Q: What does DD-r2SCANH give for GaAl3N4 [#156] (-1.2% uniaxial strain along [0001])?
A: The computed bandgap is 5.60 eV.
In experiments on Al0.75Ga0.25N (alloy, wurtzite, P63mc), the band gap is 5.25 eV (film, 300 K, deep-UV photoluminescence).